DFT results

Crystal  Space group  experiment  Method  Volume [Å³/atom]
fluorite IrO2  Fm-3m  IrO2 (P42/mnm): volume = 10.68 Å³/atom (diffraction)  DFT (PBE)  10.1